{"compound": "Li2 N2 Sn1", "space_group": "P-3m1", "system": "+0.5% [0001] uniaxial strain", "method": "GW (G0W0 from LDA)", "calculated minimum direct band gap [eV]": 3.315}
{"compound": "Cd7SSe2Te4", "space_group": "Cm", "system": "-0.8% biaxial strain in the (001) plane", "method": "Stillinger-Weber (force field)", "cell volume per atom [Å³/atom]": 30.4}
{"compound": "Cl6 Hf1 Pb1", "space_group": "Pmma", "method": "rVV10", "remark": "doubtful", "density of states within about 0.4 eV of the Fermi energy [states/eV per atom]": 0.298}
{"compound": "Ba2 O9 Sr1 Zr3", "space_group": "P4/mmm", "method": "SevenNet-l3i5 (machine-learned potential)", "elastic stiffness coefficient c44 [GPa]": 72.60, "Poisson's ratio (Hill)": 0.258, "polycrystalline P-wave velocity [km/s]": 6.835, "transverse wave speed cT in a polycrystalline solid [km/s]": 3.902, "elastic Debye temperature θD [K]": 521.1}
{"compound": "B1 P2 Sc1", "space_group": "P3m1", "method": "r2SCAN", "electronic DOS g(EF) [states/eV per atom]": 0.545, "mean Fermi speed [10⁵ m/s]": 2.707}
{"compound": "PbGeC2", "space_group": "P3m1", "system": "on the lattice of PbSiC2", "method": "PET-MAD-S 1.6 (machine-learned potential)", "incompressibility [GPa]": 177}
{"compound": "C4 Nb2 Ta1 V1", "space_group": "R3m", "method": "MACE-MPA-0 (machine-learned potential)", "cell volume per atom [Å³/atom]": 10.8}
{"compound": "O4 Ti1 V1", "space_group": "Imm2", "method": "WC", "remark": "doubtful: it includes the strain energy of another functional's geometry", "relative energy E_rel (reference: I-4m2 structure) [meV/atom]": 1.84}
{"compound": "Cr1 O4 Sr2", "space_group": "Fmmm", "method": "r2SCAN", "remark": "not the ground state", "ΔEf [eV atom⁻¹]": -2.79}
{"compound": "Bi2 S3", "space_group": "R-3m", "method": "PBEsol+D3(BJ)", "cell volume per atom [Å³/atom]": 24.3, "measured": "Bi2 S3 (Pnma): volume 25.11 Å³/atom (diffraction)"}
{"compound": "Co1 Li4 O3", "space_group": "Cc", "method": "r2SCAN", "maximum spin magnetic moment on a single atom [μB]": 2.520}
{"compound": "CaSrZr2O6", "space_group": "Amm2", "method": "PBE", "effective mass of electrons [m_0]": 0.95}
{"compound": "Ge2Sb2Te5", "space_group": "Cm", "method": "PBE", "ΔEf [eV atom⁻¹]": -0.07, "measured": "Ge2Sb2Te5 (layered tetradymite-like, P-3m1): formation enthalpy -96.16 kJ/mol (298 K, silver-saturated, extrapolated from 455-505 K, EMF of galvanic cells)"}
{"compound": "As1 Ga1 In2 Sb2", "space_group": "Imm2", "system": "+2.25% [010] uniaxial strain", "method": "PBE+D3", "calculated band-gap energy [eV]": 0.00}
{"compound": "ReMoS4", "system": "sheet, +1.6% uniaxial strain in its plane, at right angles to a shortest lattice vector", "method": "PET-OMAD-S (machine-learned potential)", "strain-induced change in total energy [meV/atom]": 2.033, "in-plane uniaxial stress (+ tensile, − compressive) [N/m]": 1.493}
{"compound": "half-Heusler TiPtGe", "method": "PBE", "remark": "without LO-TO splitting", "ω_max(Γ) [1/cm]": 236}